- orthorhombic potassium diiodoaurate (Pnma, orthorhombic): r2SCAN+rVV10 volume 37.0 Å^3/atom
- orthorhombic GaSeI (Pca21, orthorhombic): r2SCAN+D4 volume 32.6 Å^3/atom
- orthorhombic TlGeI3 (Pnma, orthorhombic): r2SCAN+rVV10 volume 35.9 Å^3/atom
- Sr2AsF (Pmmn): r2SCAN volume 28.6 Å^3/atom
- orthorhombic Ti5Nb2B12 (Immm, orthorhombic): r2SCAN volume 9.1 Å^3/atom
- vacancy-ordered double perovskite rubidium hafnium chloride: r2SCAN volume 29.4 Å^3/atom
- post-perovskite CaPtO3: HSE06 volume 11.3 Å^3/atom; vs lab value: volume = 11.40 Å³/atom (diffraction)
- monoclinic Cu2NiSnO4 (P2/m, monoclinic): r2SCAN+U volume 12.2 Å^3/atom
- TeO2 (Pnma): r2SCAN+D4 volume 14.4 Å^3/atom; vs lab value: TeO2 (P41212): volume = 14.70 Å³/atom (diffraction)
- LiSrAuGe (F-43m): PBE volume 21.4 Å^3/atom
- cubic YRhTe (F-43m, cubic): r2SCAN+rVV10 volume 22.6 Å^3/atom
- kesterite-type CZGS: r2SCAN+rVV10 volume 18.3 Å^3/atom
- rhombohedral selenium (R-3, rhombohedral): PBE volume 28.0 Å^3/atom; vs lab value: Se (P21/c): volume = 30.28 Å³/atom (diffraction)
- FeI3 (P-31m): r2SCAN+rVV10 volume 34.7 Å^3/atom
- half-Heusler LiGaSi: r2SCAN volume 16.5 Å^3/atom; vs lab value: volume = 18.83 Å³/atom (diffraction)
- orthorhombic KMnO2 (Cmc21, orthorhombic): r2SCAN+U+rVV10 volume 12.9 Å^3/atom